Computed values

When HfW (Pm-3m) is calculated with PET-OMAD-S (machine-learned potential), the volume is 17.9 Å³ per atom. When GeSi2O6 (C2, monoclinic) (-0.5% biaxial strain in the (001) plane) is calculated with HSE06, the calculated smallest direct gap is 6.987 eV. We ran rigid-ion Morse (force field) on ZrGeO4 (P-4m2) and found that its volume is 10.9 Å³ per atom. When ZrGeO4 (I41/a) is measured, the volume is 10.41 Å³/atom (diffraction). When ordered In0.5Al0.5BN2 (P-4m2, tetragonal) is calculated with PBE, the mean electron effective mass is 0.37 electron masses. We ran SCAN on Fe7Ru (P-6m2) (at 16 GPa) and found that its density of states within about 0.2 eV of the Fermi level is 0.980 states/eV per atom. When α-AuO2F6 (-3% uniaxial strain along [100]) is calculated with r2SCAN+D3(BJ), the lattice constant a is 4.578 Å, the lattice constant b is 4.985 Å, the lattice constant c is 5.136 Å, the density is 5.114 g/cm³, the mean distance to the nearest neighbour is 1.751 Å and the shortest distance from Au to its first shell of neighbours is 1.915 Å. When AuO2F6 (P-1) is measured, a = 4.933, b = 4.973, c = 5.006 Å (diffraction, on the paper's own axes). When MnRh2Sn (Fm-3m, cubic) (on the lattice of MnRh2Ge) is calculated with PBEsol (remark: without LO-TO splitting), the highest zone-center phonon frequency is 266 cm⁻¹. When TaSi2C3 (P3m1, trigonal) is calculated with PBEsol, the lattice constant a is 3.157 Å, the lattice constant c is 8.046 Å, the density is 6.530 g/cm³, the mean distance to the nearest neighbour is 1.931 Å, the shortest distance from Si to its first shell of neighbours is 1.907 Å and the longest distance from Si to its first shell of neighbours is 1.933 Å.